Computed values

Compound & Space group & Case & Method & Remark & Result & observed \\
\hline
WTi4C4 & I4/m, #87 & - & PBEsol+DMFT at 600 K with a fixed double counting, paramagnetic & - & paramagnetic DMFT band gap 0.0 eV; DMFT mass enhancement 1.07; DMFT Sommerfeld coefficient Cel/T per formula unit 8.8 mJ/(mol K²); maximum DMFT instantaneous local moment √⟨m_z²⟩ 1.52 Bohr magnetons; largest screened local moment along one axis from paramagnetic DMFT 0.02 Bohr magnetons & - \\
ZnAgLaAs2 & P21/m, #11 & - & a fit to the RPA's screening (on r2SCAN's bands) & - & range-separation parameter of the model dielectric function 1.27 Å⁻¹ & - \\
beta-AlNaO2 & - & - & the RPA on the volume (on PBEsol's orbitals) & - & RPA equilibrium volume 12.49 Å³/atom & - \\
Al2Se2S & Imm2, #44 & - & r²SCAN & - & magnetization M 0.00 μB/atom & - \\
Bi2SiO5 & Cmc21 & - & r2SCAN+rVV10 & - & density 7.97 g cm⁻³; energy relative to the most stable decomposition products 2 meV atom⁻¹; atomisation energy per atom 5.07 eV per atom & - \\
Ca3(PO4)2 & R-3m & - & derived from AFQMC on cohesion (with the RPA's size correction) & - & correlation energy contribution to cohesion 1.94 eV per atom & - \\
CsCO2N4 & P-1, #2 & - & r²SCAN & - & E_form -0.18 eV per atom & - \\
HfSi2O6(1 1 -1) surface & C2/c, #15 & - & r²SCAN & - & γ_surf 1.07 J m⁻² & - \\
Ta2FeS6 & P-31m, #162 & - & r²SCAN & the magnetic order is undecided & largest atomic magnetic moment 3.30 Bohr magnetons; saturation magnetic polarisation Js 0.00 T; Fermi-level spin polarization magnitude 0.00 % & - \\
Fe2Co2Ge & R-3m & (11-20) surface & r²SCAN & - & workfunction 4.77 eV & - \\
Os6La4O19 & I23, #197 & - & PBEsol & - & K0 144 GPa & - \\
BeCdS2 & Pna21, #33 & - & r2SCAN+rVV10 & - & density 4.08 g cm⁻³; energy relative to the most stable decomposition products 25 meV atom⁻¹; atomisation energy per atom 3.83 eV per atom & - \\
InAsTe & Pnma & - & HSE06 & - & computed VBM–CBM gap 0.76 eV & - \\
RhScSe & F-43m, #216 & - & derived from the RPA on a second structure type (on r2SCAN's orbitals) & - & absolute energy difference with respect to the ZrBeSi-type polymorph in the random-phase approximation 127 meV atom⁻¹ & - \\
ordered Ba0.6Sr0.4Cl2 & R-3m, #166 & - & G₀W₀@r2SCAN, before the exciton & - & computed G0W0 band gap without excitonic effects 8.11 eV & - \\
LaCuOS & P4/nmm & - & HSE06 & - & computed minimum direct band gap 2.89 eV & band gap 3.14 eV (tetragonal layered LaCuOS-type, powder, optical absorption edge) \\
ScAuS2(01-15) surface & R-3m, #166 & - & r²SCAN & - & γ_surf 0.55 J m⁻² & - \\
NbMnSi & P-62m & - & revTPSS & - & density 7.12 g cm⁻³; total density of states (TDOS) at EF 0.53 per eV per atom & - \\
Mn2NiS4 & Imma, #74 & - & r²SCAN & - & magnetization M 0.87 μB/atom & - \\
hexagonal LiI & - & type: rock salt & r²SCAN & - & relative total energy ΔE of the NaCl-type polymorph 23 meV atom⁻¹ & - \\
CdLi2GeO4 & Pmn21, #31 & substrate: ZnO(10-10) & r²SCAN & - & lattice mismatch strain with the ZnO(10−10) substrate at the best simple match 1.6 %; minimal coincident interface area (MCIA) with ZnO(10−10) at 2% tolerance 67 Å² & - \\
PtSc2(1 0 2) surface & Pnma, #62 & - & r²SCAN & - & γ_surf 1.43 J m⁻² & - \\
Al2Ag9Ca(3 2 1) surface & I41/amd, #141 & - & r²SCAN & - & γ_surf 0.96 J m⁻² & - \\
GaAgTe2 & I-42d, #122 & - & r2SCAN0 & - & computed minimum direct band gap 2.14 eV; density 5.91 g cm⁻³; energy relative to the most stable decomposition products -59 meV atom⁻¹ & band gap 1.32 eV, density 6.05 g/cm³ (chalcopyrite, X-ray) \\